Computed values

## Y-211 (CuY₂BaO₅)
revPBE+D3 results
energy of formation: -2.70 eV per atom
measured: formation enthalpy = -2660 kJ/mol (orthorhombic Pnma, 298 K, dissolution calorimetry)

## matlockite-type SrClF (P4/nmm)
hybrid DFT (HSE06) results
isotropic shear modulus: 24.9 GPa
isotropic Young's modulus: 64.0 GPa
isotropic Poisson's ratio: 0.286
elastic constant C11: 87.9 GPa
elastic constant C12: 26.1 GPa
elastic constant C13: 38.5 GPa
measured: C11 = 93.8 GPa (ultrasonic and Brillouin scattering), C12 = 29.6 GPa (ultrasonic and Brillouin scattering)

## orthorhombic SiS₂
DFT (PBEsol) results
energy of formation: -0.66 eV per atom
measured: formation enthalpy = -250.6 kJ/mol, or -0.8658 eV/atom (298 K)

## Fe2GeO4 (Fd-3m)
rVV10 results
lattice constant a: 8.493 Å
measured: a = 8.409 Å (spinel, natural brunogeierite)

## monoclinic SrHI₃O₉ (P2₁/c)
B3LYP results
lattice constant a: 7.266 Å
lattice constant b: 16.639 Å
lattice constant c: 7.588 Å
cell angle β: 91.65 degrees

## AlB2-type ZrB₂ (P6/mmm)
DFT (r2SCAN) results
cohesive energy: 7.07 eV per atom
measured: cohesive energy = 484.15 kcal/mol (derived from formation enthalpy at 298 K)

## Pb3BiV3O12 (Cc)
DFT (PBEsol) results
lattice constant a: 10.756 Å
lattice constant b: 15.204 Å
lattice constant c: 9.311 Å

## fcc Ca (Fm-3m)
vdW-DF-cx results
bulk modulus: 17 GPa
measured: bulk modulus = 17.4 GPa (isothermal, piston-cylinder compression)

## monoclinic EuK₂SiSe₅ (P2₁/c)
PBE+D3 results
volume: 27.4 Å³ per atom
measured: volume = 28.44 Å³/atom (171 K, diffraction)

## tetragonal perovskite TiBaO₃
vdW-DF3-opt2 results
energy of formation: -3.38 eV per atom
measured: formation enthalpy = -1660 kJ/mol (298 K, Barin's thermochemical tables)

## AlNb₄C₃ MAX phase
HSEsol results
volume: 12.6 Å³ per atom

## CsCl-type TlBr (Pm-3m)
BLYP results
calculated least direct gap: 2.27 eV
measured: smallest direct gap = 3.02 eV (CsCl structure, 4.2 K, X6+ to X6-)

## titanite-type CaSi₂O₅ (C2/c)
MS2 results
bulk modulus: 177 GPa
measured: bulk modulus = 178.2 GPa (titanite structure, A2/a, isothermal, high-pressure phase, K' fixed at 4, high-pressure X-ray diffraction)

## orthorhombic Ho₂Ba₃P₄S₁₆ (Pbcn)
LAK results
volume: 25.8 Å³ per atom
measured: volume = 24.58 Å³/atom (293 K, diffraction)

## α-CsCl (Pm-3m), on the r2SCAN+D4 structure
DFT (r2SCAN) results
remark: of the electrons alone, at long wavelengths
refractive index: 1.65
birefringence: 0.000
measured: refractive index = 1.6418 (cubic, at 589 nm, 298 K)

## ε-FeSi
rVV10 results
volume: 11.1 Å³ per atom